Q: What does HSEsol give for the orthorhombic La2InGe (010) surface (Amm2) (6.9-Å-thick slab) (remark: doubtful: the cell's symmetry or starting geometry may have kept it from a lower structure)?
A: The electronic DOS in a window of about ±0.2 eV centered on the Fermi energy is 1.147 states/eV per atom.

Q: What does rVV10 give for a free-standing 2D crystal of monoclinic At2Br (C2) (layer count 1)?
A: The electron affinity χ is 4.96 eV.

Q: What does DD-r2SCANH give for cubic Cd4Al6O12S (I-43m)?
A: The theoretical largest spacing between adjacent energy levels near the Fermi level is 6.062 eV and the theoretical gap between the highest occupied and lowest unoccupied levels is 6.062 eV.

Q: What does r²SCAN give for the monoclinic Pd8AuSn2 (110) surface (C2/m) (7.8-Å-thick slab)?
A: The surface energy γ is 1.44 J/m^2.

Q: What does HSE06+D3 give for a free-standing 2D crystal of trigonal Sc2CF2 (P-3m1) (2L)?
A: The theoretical direct gap Eg,dir is 2.409 eV.

Q: What does PET-OMat-S (machine-learned potential) give for orthorhombic Au8In2SnPbSb4 (Cmmm)?
A: The volume is 24.2 Å³/atom.

Q: What does GGA-PBEsol give for Cs2K2CdAs2 (R-3m) (remark: doubtful)?
A: The direction-averaged optical dielectric constant is 5.421 and the n_avg (long-wavelength limit, mean over directions) is 2.328.

Task: estimate the HSE result for W substituting for Mo in BaMoO4 (I41/amd) (1 in 8).
Answer: theoretical largest spacing between adjacent energy levels near the Fermi level 5.590 eV and theoretical gap between the highest occupied and lowest unoccupied levels 5.590 eV
In experiments on undoped BaMoO4 (I41/a), the band gap is 4.43 eV (Urbach fit of absorption edge).

Q: What does r²SCAN give for a neutral In vacancy (next to 1 Bi and 5 Te) in In4BiTe3 (I4/mmm) (32-atom cell)?
A: The electronic DOS in a window of about ±0.4 eV centered on the Fermi energy is 0.315 states/eV per atom.

Task: estimate the r2SCAN+D3(BJ) result for a free-standing 2D crystal of rhombohedral SrI2 (R-3m) (3L).
Answer: ionization potential 6.97 eV

Task: estimate the GGA-PBEsol result for S substituting for O (S_O) (site 4 of 4) in beta-Li3TaO4 (C2/c) (substitution level 1/16).
Answer: a-axis length 8.720 angstrom, lattice constant b 8.664 angstrom, lattice parameter c 9.346 angstrom, average bond length at the dopant site (6 nearest neighbors) 2.305 angstrom and change in average atomic volume 6.018 %

Q: What does PBEsol+D3(BJ) give for the orthorhombic AgInS2 (100) surface (Pmn21) (4.1-Å-thick slab) (remark: doubtful: it includes the strain energy of another functional's geometry)?
A: The surface energy γ is 0.55 J/m^2.

Q: What does HLE16 give for a neutral Sb vacancy (site 2 of 5) in In3Al2Sb5 (Cm) (30-atom cell)?
A: The theoretical gap between the highest occupied and lowest unoccupied levels is 0.000 eV.

Task: estimate the GGA-PBEsol result for a neutral Rh-on-Si antisite defect (Rh_Si) in tetragonal EuRhAl4Si2 (P4/mmm) (simulation box of 32 atoms).
Answer: average outward displacement of the defect's nearest neighbors -0.097 angstrom and largest displacement magnitude among host-lattice atoms 0.099 angstrom

Task: estimate the GGA-PBEsol result for orthorhombic Ti6Mo2Al3Co (Cmmm).
Answer: electronic DOS in a window of about ±0.4 eV centered on the Fermi energy 0.688 states/eV per atom, spin polarisation near the Fermi level 5.71 %, highest spin magnetic moment among all atomic sites 0.343 Bohr magnetons and E_mix (ref. Ti3MoAl2 and Ti3MoCo2, both Cmmm) 11.17 meV per atom

Q: What does HSE12 give for hexagonal LuIr3B2 (P6/mmm)?
A: The electronic DOS in a window of about ±0.4 eV centered on the Fermi energy is 0.191 states/eV per atom.